Calculated properties

Q: What does PBE+U give for Cs2KCrF6 (Fm-3m)?
A: The enthalpy of formation is -3.1 eV per atom.

Task: estimate the MACE-MPA-0 (machine-learned potential) result for Zn2CdMgO4 (#1).
Answer: enthalpy of formation -1.7 eV per atom

Task: estimate the revPBE result for HfGeSi2O8 (#119) (remark: doubtful: it includes the strain energy of another functional's geometry).
Answer: enthalpy of formation -2.3 eV per atom

Task: estimate the DFT (LDA) result for ZrSSe (#156).
Answer: enthalpy of formation -1.5 eV per atom

Q: What does DFT-PBE give for GdHgTl (P63/mmc)?
A: The enthalpy of formation is -0.3 eV per atom.

Q: What does MACE-MPA-0 (machine-learned potential) give for SnTiS (#156)?
A: The enthalpy of formation is -0.7 eV per atom.

Q: What does MACE-MPA-0 (machine-learned potential) give for Fe2CoPtB2 (Fmm2)?
A: The enthalpy of formation is -0.2 eV per atom.

Task: estimate the DFT (LDA) result for ZnMgSe2 (#160).
Answer: enthalpy of formation -0.9 eV per atom

Q: What does DFT-PBEsol give for orthorhombic ScLaO3?
A: The enthalpy of formation is -3.6 eV per atom.

Q: What does DFT (r2SCAN) give for AlCa3 (#225)?
A: The enthalpy of formation is -0.1 eV per atom.

Q: What does DFT-PBE give for Hf2CaBaO6 (#123) (remark: doubtful: it includes the strain energy of another functional's geometry)?
A: The enthalpy of formation is -3.4 eV per atom.

Q: What does DFT-PBEsol give for Zn3CdO4 (#156)?
A: The enthalpy of formation is -1.3 eV per atom.

Q: What does SevenNet-l3i5 (machine-learned potential) give for Ag3SbO3 (#217)?
A: The enthalpy of formation is -0.4 eV per atom.

Task: estimate the DFT-PBEsol result for Mg2CdWO6 (Imm2).
Answer: enthalpy of formation -2.0 eV per atom

Q: What does DFT (r2SCAN) give for GaIn3P3Sb (#25) (remark: doubtful: it includes the strain energy of another functional's geometry)?
A: The enthalpy of formation is -0.3 eV per atom.

Task: estimate the PET-OMat-S (machine-learned potential) result for Ni3FeB2 (#42).
Answer: enthalpy of formation -0.2 eV per atom

Q: What does PBE+D3 give for In4Al4Sb5As3 (#156) (remark: doubtful: it includes the strain energy of another functional's geometry)?
A: The enthalpy of formation is -0.2 eV per atom.

Q: What does DFT-PBEsol give for zinc-blende GaSb (#216)?
A: The enthalpy of formation is -0.1 eV per atom.
When it is measured, the formation enthalpy is -41.9 kJ/mol.

Task: estimate the DFT-PBE result for ZrHfO4 (#88).
Answer: enthalpy of formation -3.4 eV per atom

Q: What does DFT (r2SCAN) give for Al2In4AsSb5 (#156)?
A: The enthalpy of formation is -0.2 eV per atom.

Q: What does MACE-MPA-0 (machine-learned potential) give for PtRuMn2As2 (#31)?
A: The enthalpy of formation is -0.2 eV per atom.

Task: estimate the rev-vdW-DF2 result for PtWSe4 (#10) (remark: doubtful: it includes the strain energy of another functional's geometry).
Answer: enthalpy of formation -0.2 eV per atom

Q: What does DFT (LDA) give for MgTiO3 (P4mm)?
A: The enthalpy of formation is -3.0 eV per atom.
As measured, MgTiO3 (geikielite, R-3) has a formation enthalpy of -1572.6 kJ/mol (298.15 K).

Q: What does MACE-MPA-0 (machine-learned potential) give for Hg6S5Se (#156)?
A: The enthalpy of formation is -0.1 eV per atom.

Q: What does DFT-PBE give for CoNiO2 (C2/m) (remark: doubtful: it includes the strain energy of another functional's geometry)?
A: The enthalpy of formation is -0.7 eV per atom.

Q: What does DFT-PBE give for VHfN2 (#123) (remark: not the ground state)?
A: The enthalpy of formation is -1.3 eV per atom.

Q: What does r²SCAN+rVV10 give for Ta3CN2 (Amm2) (remark: doubtful: it includes the strain energy of another functional's geometry)?
A: The enthalpy of formation is -1.1 eV per atom.

Task: estimate the DFT (r2SCAN) result for K2TaNbO6 (P4/mmm) (remark: doubtful: it includes the strain energy of another functional's geometry).
Answer: enthalpy of formation -2.8 eV per atom

Q: What does DFT (LDA) give for GeSSe (P2/m)?
A: The enthalpy of formation is -0.2 eV per atom.

Task: estimate the MACE-MPA-0 (machine-learned potential) result for HfSiCSn (#25).
Answer: enthalpy of formation 0.3 eV per atom

Task: estimate the DFT-PBE result for VBe12 (#139).
Answer: enthalpy of formation -0.1 eV per atom

Task: estimate the MS2 result for HgCdSTe (#25) (remark: doubtful: it includes the strain energy of another functional's geometry).
Answer: enthalpy of formation -0.3 eV per atom